First-principles data

Within PBE0, ordered Zr0.5Ti0.5O2 (P-4m2) (at 4 gigapascals) is found to have a calculated minimum direct energy gap of 4.648 eV. In experiments on Zr0.5Ti0.5O2 (alloy, Pbcn) at ambient pressure, the band gap is 3.65 eV (diffuse reflectance at room temperature).
Within PBEsol, ordered InSb0.8As0.2 (R3m) is found to have a volume per atom of 33.4 Å^3/atom.
Within revPBE, CrNbS4 (Cmmm) (spins alternating (110) planes) is found to have a volume per atom of 18.6 Å^3/atom.
Within PET-OMAD-S (machine-learned potential), ordered Sn0.5Si0.5O2 (Cmmm) (biaxial ε∥ = +1%, (001) plane) is found to have a strain energy of 2.491 meV per atom and a mean in-plane stress σ∥ (positive = tensile) of 3.934 GPa.
Within PBEsol, Ba2CaNb3O9 (Cmmm) (-2% uniaxial strain parallel to [100]) is found to have a lattice parameter a of 5.614 Å, a lattice parameter b of 17.30 Å, a unit-cell parameter c of 4.050 Å, a ρ_calc of 6.227 g/cm3, a ⟨dNN⟩ of 2.172 Å and a minimum first-shell distance around Ba of 2.808 Å.
Within PBE, Cs2Cu3ZrF12 (R-3m) (remark: doubtful) is found to have a magnetic moment of 0.17 μB per atom.
germanium diselenide (I-42d) was studied in PBE (remark: without LO-TO splitting), where its ω_max(Γ) equals 283 cm^-1.
Within PBEsol, Sr2AlTaTe6 (C2/m) is found to have a mean bond length between the Te site and its 2 nearest neighbours of 2.777 Å.